* zinc-blende GaP (space group F-43m): LDA (remark: without LO-TO splitting) highest zone-center phonon frequency 368 cm⁻¹ [expt.: highest zone-centre phonon = 364.2 cm⁻¹ (far-infrared ellipsometry)]
* Cd3Zn3C2Se2 (space group Cmm2): PET-MAD-S 1.6 (machine-learned potential) (remark: without LO-TO splitting) highest zone-center phonon frequency 673 cm⁻¹
* MgAl2O4 (space group Imma), +1.2% biaxial strain in the (010) plane: PET-OMat-S (machine-learned potential) (remark: without LO-TO splitting) highest zone-center phonon frequency 724 cm⁻¹ [expt.: unstrained MgAl2O4 (cubic spinel, Fd-3m): highest zone-centre phonon = 768 cm⁻¹ (single crystal, confocal Raman)]
* NaSr2SiI (space group P4mm), +2% uniaxial strain along [001], other dimensions held: PBEsol (remark: without LO-TO splitting) highest zone-center phonon frequency 251 cm⁻¹
* AuCu I, +2% (001) biaxial strain, out-of-plane dimension fixed: PBE (remark: without LO-TO splitting) highest zone-center phonon frequency 165 cm⁻¹
* Cu3In3Sb2 (space group Pmm2): MACE-MPA-0 (machine-learned potential) (remark: without LO-TO splitting) highest zone-center phonon frequency 183 cm⁻¹
* Zr2NbCN2 (space group Pm): MACE-MPA-0 (machine-learned potential) (remark: without LO-TO splitting) highest zone-center phonon frequency 589 cm⁻¹
* marcasite-type ruthenium ditelluride (space group Pnnm): PBE (remark: without LO-TO splitting) highest zone-center phonon frequency 232 cm⁻¹ [expt.: RuTe2 (Pa-3): highest zone-centre phonon = 247 cm⁻¹ (single crystal, 80 K, far-infrared reflectance peak)]
* Ti2Ru4AgAl3 (space group P4mm): PET-OMat-S (machine-learned potential) (remark: without LO-TO splitting) highest zone-center phonon frequency 371 cm⁻¹
* Ga2AlAs3 (space group P3m1), on the lattice of In2AlAs3: SevenNet-l3i5 (machine-learned potential) (remark: without LO-TO splitting) highest zone-center phonon frequency 283 cm⁻¹
* TiSiC2 (space group P3m1), ε = +1% along [0001], all other strain components zero: PBEsol (remark: without LO-TO splitting) highest zone-center phonon frequency 715 cm⁻¹
* InPt (space group Pm-3m): PBEsol (remark: without LO-TO splitting) highest zone-center phonon frequency 129 cm⁻¹
* lithium indate (LiInO2) (space group P4/nmm), biaxial ε∥ = -0.75%, (001) plane: PBE+D3(BJ) (remark: without LO-TO splitting) highest zone-center phonon frequency 704 cm⁻¹
* BiSbSeTe2, nanosheet: PBE (remark: without LO-TO splitting) highest zone-center phonon frequency 173 cm⁻¹
* SrHfRu6Si4 (space group P6/mmm): SevenNet-0 (machine-learned potential) (remark: without LO-TO splitting) highest zone-center phonon frequency 471 cm⁻¹
* Sr2HfZrO6 (space group C2/m): MACE-MPA-0+D3(BJ) (machine-learned potential) (remark: without LO-TO splitting) highest zone-center phonon frequency 781 cm⁻¹
* lanthanum sesquioxide (La2O3) (space group P-3m1), biaxial ε∥ = -2.4%, (10-10) plane: PET-MAD-S 1.6 (machine-learned potential) (remark: without LO-TO splitting) highest zone-center phonon frequency 458 cm⁻¹ [expt.: unstrained La2O3 (P-3m1): highest zone-centre phonon = 408 cm⁻¹ (single crystal, Raman spectroscopy)]
* HfO2 (space group P42/nmc), -2% biaxial strain in the (001) plane: PBEsol (remark: without LO-TO splitting) highest zone-center phonon frequency 717 cm⁻¹ [expt.: unstrained HfO2 (monoclinic, P21/c): highest zone-centre phonon = 774 cm⁻¹ (highest Raman-active mode, Raman spectroscopy)]
* ordered NiGe0.125Si0.875 (space group Pm): SevenNet-0 (machine-learned potential) (remark: without LO-TO splitting) highest zone-center phonon frequency 360 cm⁻¹
* SnSi2Ge3 (space group C222): PET-OMat-S (machine-learned potential) (remark: without LO-TO splitting) highest zone-center phonon frequency 372 cm⁻¹
* Ge2SeTe (space group P4/mmm): r2SCAN (remark: without LO-TO splitting) highest zone-center phonon frequency 90 cm⁻¹
* FeCu (space group P4/mmm): PET-OMat-S (machine-learned potential) (remark: without LO-TO splitting) highest zone-center phonon frequency 289 cm⁻¹
* MoS2, sheet: PET-MAD-S 1.6 (machine-learned potential) (remark: without LO-TO splitting) highest zone-center phonon frequency 434 cm⁻¹
* TaZrC2 (space group R-3m): PBE (remark: without LO-TO splitting) highest zone-center phonon frequency 684 cm⁻¹